First-principles data

GGA-PBEsol gives monoclinic ordered PtSi0.75Ge0.25 (No. 6) a D(E) averaged from about 0.2 eV below to about 0.2 eV above EF of 0.231 states/eV per atom.

PET-OMAD-S (machine-learned potential) predicts that monoclinic ordered Cu2Sn0.5Ge0.5S3 (No. 8) has a bulk modulus B of 78 GPa.

PET-MAD-S 1.6 (machine-learned potential) predicts that alpha-SnS (Pnma) (-2.25% uniaxial strain along [010]) has a minimum optical phonon frequency ω_min at the Γ point (imaginary modes negative) of 32.90 cm-1.

rev-vdW-DF2 predicts that M-fergusonite LuNbO4 (remark: doubtful: it includes the strain energy of another functional's geometry) has an E_form of -3.27 eV atom⁻¹.

GGA-PBEsol gives tetragonal ordered Cs0.5Na0.5MgP (No. 99) a Debye temperature from elastic wave velocities of 244.8 K.

r²SCAN predicts that tetragonal BaCa4Cd (No. 123) (ε_biax = -1.5% in the (001) plane) has a D(E) averaged from about 0.2 eV below to about 0.2 eV above EF of 1.163 states/eV per atom and an average in-plane stress (tensile positive) of -0.321 GPa.

GGA-PBEsol gives tetragonal Pt2Si (uniaxial ε_[001] = +2%, ε⊥ = 0) a minimum optical phonon frequency ω_min at the Γ point (imaginary modes negative) of 123.6 cm-1, a phonon contribution to the basal-plane electrical resistivity at 300 K of 4.911 uOhm cm, an e-ph resistivity at 300 K (I ∥ c) of 3.557 uOhm cm, a λe-ph of 0.251 and an electron mean free path at 300 K of 33.46 nm. Experimentally, Pt2Si (I4/mmm) has a resistivity of 35.2 μΩ cm (film, 295 K, four-point probe).

HSE predicts that wurtzite AlN (P63mc) (-2.25% biaxial strain in the (11-20) plane, other dimensions held) has a calculated energy gap of 5.98 eV. Measurements on unstrained AlN (wurtzite, P63mc) find a band gap of 5.9 eV (300 K).

RPA@r2SCAN predicts that hexagonal Ti3N (No. 182) has an E_form of -0.97 eV atom⁻¹.

PET-OMat-S (machine-learned potential) gives tetragonal ZnCN2 (No. 122) an average κL at 300 K of 5.288 W/(m K), an in-plane (⊥ c) lattice thermal conductivity at 300 K of 5.300 W/(m K), a κph ∥ c at 300 K of 5.263 W/(m K) and a mean phonon thermal conductivity κph at 300 K, excluding phonon-isotope scattering of 5.357 W/(m K).

DFT-LDA gives RbHI2 (C2/c) an effective mass of electrons of 0.33 m₀.

rVV10 predicts that monoclinic W2SnS3Se3 (No. 8) (+1.6% (001) biaxial strain, out-of-plane dimension fixed) (remark: without LO-TO splitting) has a highest Γ-point phonon frequency of 356 cm-1.

r2SCAN+rVV10 predicts that tetragonal Tl4CuAg3S4 (No. 121) has an effective mass of electrons of 0.18 m₀.

GGA-PBEsol gives monoclinic ScMo5 (No. 12) (at 3 gigapascals) (remark: without LO-TO splitting) a highest Γ-point phonon frequency of 300 cm-1.

r2SCAN+rVV10 predicts that orthorhombic Sn3Si2C3 (No. 42) (in the Ge3Si2C3 lattice) has a D(E) averaged from about 0.2 eV below to about 0.2 eV above EF of 0.075 states/eV per atom.

SCAN+rVV10 gives monoclinic ordered Rb0.5Cs0.25K0.25AgS (No. 12) an E_form of -0.80 eV atom⁻¹.

HISS predicts that La2AsTe (P4/mmm) has a calculated energy gap of 0.00 eV.

BEEF-vdW gives RhNiCu (P4mm) an E_form of 0.08 eV atom⁻¹.

r²SCAN gives RbAsF4 (C2) an ω_max(Γ) of the simulation cell of 647.2 cm-1.

TPSSh gives tetragonal SrPbSSe (No. 123) a calculated lowest direct bandgap of 1.431 eV.

r²SCAN predicts that rhombohedral CsNbO3 (No. 160) has a minimum optical phonon frequency ω_min at the Γ point (imaginary modes negative) of 153.0 cm-1, a mean clamped-ion dielectric constant of 4.335, a direction-averaged n(0) of 2.082 and an extraordinary minus ordinary refractive index of -0.192.

PET-OMAD-S (machine-learned potential) predicts that rhombohedral ordered Mg0.25Hg0.75S0.5Te0.5 (No. 160) has an E_form of -0.41 eV atom⁻¹.

HSE gives trigonal Ta5W (No. 164) (at 8 gigapascals) a volume of 17.1 Å^3/atom.

N12 gives monoclinic Y3PSe2 (No. 12) a D(E) averaged from about 0.4 eV below to about 0.4 eV above EF of 0.399 states/eV per atom.

HSE06+D3(BJ) predicts that rhombohedral ZrSe2 (No. 166) (at 1 gigapascals) has a calculated energy gap of 0.78 eV. Measurements on ZrSe2 (P-3m1) at ambient pressure find a band gap of 1.18 eV.

GGA-PBEsol predicts that hexagonal CdS (uniaxial ε_[1-100] = +1.5%, ε⊥ = 0) has an energy difference ΔE with respect to the unstrained lattice of 1.433 meV atom⁻¹ and an applied uniaxial stress (σ > 0 for tension) of 1.266 GPa.

r²SCAN gives Ta2Sb3As (P1) a D(E) averaged from about 0.4 eV below to about 0.4 eV above EF of 0.159 states/eV per atom and a ΔH_mix relative to TaAs2 (C2/m) and TaSb2 (C2/m) of 12.61 meV atom⁻¹.

WC predicts that tetragonal Sr2Zn3Al5 (No. 115) (remark: doubtful) has a D(E) averaged from about 0.2 eV below to about 0.2 eV above EF of 0.313 states/eV per atom.

GGA-PBEsol gives Zr3N2 (R-3m) (-2.4% uniaxial strain along [1-100]) a minimum optical phonon frequency ω_min at the Γ point (imaginary modes negative) of 114.8 cm-1.

HSEsol+SOC predicts that rhombohedral ordered Mg0.2Cd0.8Te (No. 160) (uniaxially strained by +0.75% along [1-100]) has a calculated lowest direct bandgap of 1.294 eV.

r²SCAN predicts that rhombohedral BaSr2Tl4O9 (No. 155) has a volume of 16.3 Å^3/atom.

r²SCAN predicts that tetragonal ordered CdSe0.8Te0.2 (No. 139) has an E_form of -0.59 eV atom⁻¹.